Calculated properties

cubic BaSnO3 (Pm-3m) by DFT (r2SCAN) -> volume 14.1 Å³/atom; vs measured: volume = 13.87 Å³/atom (diffraction)